Simulation summary

formula	space group	system	functional	remark	result	measured
rhombohedral Pb3NbPO8	R3m, No. 160	in the unit cell of Pb3VPO8	vdW-DF-cx	-	mean electron effective mass 0.62 m_e	-
ZrSi2	Cmcm	-	PBEsol	-	longest distance from Si to its first shell of neighbours 2.952 Å	-
SiGe7	P-43m	-0.8% biaxial strain in the (111) plane	HSE06	-	calculated band gap 0.77 eV	-
rhombohedral SnSb2Se2Te2	R-3m, No. 166	-	LDA	without LO-TO splitting	highest zone-center phonon frequency 166 cm-1	-
orthorhombic SbNbO4	Cmmm, No. 65	-	PBEsol	-	lattice constant a 7.026 Å; lattice constant b 7.143 Å; lattice constant c 3.182 Å; density 5.795 g/cm³; mean distance to the nearest neighbour 2.027 Å	SbNbO4 (stibiocolumbite, Pna21): density = 5.728 g/cm³ (calculated from X-ray cell)
SrTi2ZrO6	P4/mmm	at 16 GPa	PBEsol	-	density of states within about 0.2 eV of the Fermi level 0.453 states/eV per atom; largest spin moment on one atom 0.000 μB	-
LiNbOH3	P-1	-	SevenNet-l3i5 (machine-learned potential)	-	lowest optical phonon at the zone centre (negative if imaginary) 19.03 cm⁻¹	-
tetragonal TlScF4	P4/mmm, No. 123	+3% uniaxial strain parallel to [001]	GW (G0W0 from LDA)	-	calculated band gap 7.33 eV	-
Hf3TiO8	I-42m	-	PBEsol	-	static dielectric constant 47.6	-
rhombohedral NaAlSSe	R3m, No. 160	-	LDA	-	mean electron effective mass 0.19 m_e	-
monoclinic SnSi7C8	Pm, No. 6	+4.5% shear, axes [010] and [001]	r2SCAN	-	lowest optical phonon at the zone centre (negative if imaginary) 126.6 cm⁻¹; mean electronic relative permittivity 6.988; long-wavelength refractive index (mean over directions) 2.643	-
rhombohedral MnCdC2O6	R-3, No. 148	-	PBEsol	-	bulk modulus 106 GPa	-
Zr3SnO8	R-3	-	TPSS	doubtful: it includes the strain energy of another functional's geometry	formation energy -2.95 eV/atom	-
Sr2RuO2S2	Imm2	+1.5% uniaxial strain along [001], other dimensions held	PBE	-	density of states within about 0.2 eV of the Fermi level 0.439 states/eV per atom; energy relative to the unstrained cell 1.673 meV/atom; uniaxial stress, positive in tension 1.999 GPa	-
orthorhombic HgZnSTe	Pmm2, No. 25	(001) biaxial strain, ε = +1.6%	PBE	without LO-TO splitting	highest zone-center phonon frequency 218 cm-1	-
CoPt2Ni	P3m1	-3% biaxial strain in the (0001) plane	LDA	-	net magnetic moment 0.76 μB/atom	-
rhombohedral In2GaAlSe6	R3, No. 146	+0.75% uniaxial strain parallel to [0001]	SevenNet-l3i5 (machine-learned potential)	-	energy relative to the unstrained cell 0.299 meV/atom; uniaxial stress, positive in tension 0.529 GPa	-
TiFe	Pm-3m	+3.6% biaxial strain in the (001) plane, other dimensions held	PBEsol	-	calculated band gap 0.00 eV	unstrained TiFe (CsCl type, Pm-3m): band gap = 0 eV (a metal, no gap)
orthorhombic TiOHCl	Pmm2, No. 25	(001) biaxial strain, ε = +0.8%	MACE-MPA-0 (machine-learned potential)	-	volume 13.0 Å³/atom	-
MgCdSe2	P3m1	-	PBE+D4	-	calculated band gap 1.31 eV	-
chalcopyrite MgSiAs2	-	-	PW91	-	bulk modulus 59 GPa	-
Ba2SnRuO6	P4/mmm	-	r2SCAN	-	net magnetic moment 0.22 μB/atom	-
trigonal Ga3Al3As2PSb3	P31c, No. 159	-	PET-OMat-S+D3(BJ) (machine-learned potential)	-	longitudinal speed of sound in a polycrystal 4.750 km/s; transverse speed of sound in a polycrystal 2.637 km/s; elastic Debye temperature 298.2 K	-
hexagonal InS	P63/mmc, No. 194	in the unit cell of InSe	r²SCAN+rVV10+SOC	-	elastic constant C13 1.57 GPa; elastic constant C33 3.80 GPa; elastic constant C44 5.79 GPa; Poisson's ratio (Hill average) 0.142	-
trigonal VSn2S6	P-3m1, No. 164	(0001) biaxial strain, ε = -1%	PBE+D3(BJ)	-	net magnetic moment 0.11 μB/atom	-
cubic Ru2FeSi	Fm-3m, No. 225	-	SevenNet-l3i5 (machine-learned potential)	-	formation energy -0.39 eV/atom	-
Al2PAs	P3m1	-	r²SCAN+D3(BJ)	doubtful: it includes the strain energy of another functional's geometry	formation energy -0.65 eV/atom	-
CuAl2-type Zr2Rh	-	-	BLYP	-	volume 20.7 Å³/atom	-
YLiOSe	P3m1	-	LDA	-	mean electron effective mass 0.82 m_e	-
orthorhombic MgGeN2	Pna21, No. 33	(001) biaxial strain, ε = -3%	LDA	-	calculated smallest direct gap 3.159 eV	MgGeN2 (Pna21): band gap = 4.28 eV (film, optical transmittance)
trigonal In2GaAlN4	P3m1, No. 156	ε = +2.4% along [0001], all other strain components zero	PBEsol	-	mean distance to the nearest neighbour 2.008 Å; shortest distance from N to its first shell of neighbours 1.911 Å; longest distance from N to its first shell of neighbours 2.219 Å	-
hexagonal CrP	P63/mmc, No. 194	initial structure: wurtzite	PBEsol	-	volume 15.0 Å³/atom	CrP (Pnma): volume = 12.47 Å³/atom (diffraction)